{"formula": "CdZnSSe", "sg": "P3m1, no. 156", "case": "at p = 6 GPa", "xc": "DFT (LDA)", "remark": "without LO-TO splitting", "highest zone-center phonon [cm⁻¹]": 318}
{"formula": "NiAs-type PtSn", "xc": "optB88-vdW", "remark": "without LO-TO splitting", "highest zone-center phonon [cm⁻¹]": 171}
{"formula": "Zr2N2S", "sg": "P63/mmc", "case": "-1.5% uniaxial strain along [1-100]", "xc": "DFT (LDA)", "remark": "without LO-TO splitting", "highest zone-center phonon [cm⁻¹]": 640}
{"formula": "VWN2", "sg": "P-3m1", "xc": "DFT (LDA)", "remark": "without LO-TO splitting", "highest zone-center phonon [cm⁻¹]": 657}
{"formula": "CaSc2ZrO6", "sg": "R32, no. 155", "xc": "SevenNet-l3i5 (machine-learned potential)", "remark": "without LO-TO splitting", "highest zone-center phonon [cm⁻¹]": 685}
{"formula": "Zr5CN4", "sg": "R-3m, no. 166", "xc": "PET-OMat-S (machine-learned potential)", "remark": "without LO-TO splitting", "highest zone-center phonon [cm⁻¹]": 570}
{"formula": "ordered Sr0.5Ba0.5F2", "sg": "P4/mmm, no. 123", "xc": "DFT-PBE", "remark": "without LO-TO splitting", "highest zone-center phonon [cm⁻¹]": 325}
{"formula": "SnGeSi2O8", "sg": "Immm", "xc": "MACE-MPA-0 (machine-learned potential)", "remark": "without LO-TO splitting", "highest zone-center phonon [cm⁻¹]": 874}
{"formula": "GeZrO3", "sg": "Amm2", "xc": "DFT-PBE", "remark": "without LO-TO splitting", "highest zone-center phonon [cm⁻¹]": 599}
{"formula": "cubic SrF2", "sg": "Fm-3m", "case": "+1% biaxial strain in the (110) plane, other dimensions held", "xc": "DFT-PBEsol", "remark": "without LO-TO splitting", "highest zone-center phonon [cm⁻¹]": 276, "observed": "unstrained SrF2 (fluorite, Fm-3m): highest zone-centre phonon = 383 cm⁻¹ (300 K)"}
{"formula": "Pb2ZrSnO6", "sg": "P4mm", "xc": "MACE-MPA-0 (machine-learned potential)", "remark": "without LO-TO splitting", "highest zone-center phonon [cm⁻¹]": 695}
{"formula": "GeZr2O6", "sg": "C222, no. 21", "xc": "MACE-MPA-0 (machine-learned potential)", "remark": "without LO-TO splitting", "highest zone-center phonon [cm⁻¹]": 865}
{"formula": "HfPt2S6", "sg": "C2/m", "case": "on the lattice of HfPt2Se6", "xc": "PBE+D3(BJ)", "remark": "without LO-TO splitting", "highest zone-center phonon [cm⁻¹]": 331}
{"formula": "cubic ZnTe", "xc": "DFT-PBEsol", "remark": "without LO-TO splitting", "highest zone-center phonon [cm⁻¹]": 181, "observed": "highest zone-centre phonon = 177 cm⁻¹ (zinc blende, single crystal, 300 K, off-resonance Raman)"}
{"formula": "Cd2AsCl", "sg": "P3m1", "case": "at 4.5 GPa", "xc": "DFT-PBEsol", "remark": "without LO-TO splitting", "highest zone-center phonon [cm⁻¹]": 228}
{"formula": "wurtzite ZnO", "sg": "P63mc, no. 186", "xc": "DFT (LDA)", "remark": "without LO-TO splitting", "highest zone-center phonon [cm⁻¹]": 550, "observed": "highest zone-centre phonon = 552 cm⁻¹ (the silent B1 mode, at 10 K, by inelastic neutron scattering, on a single crystal)"}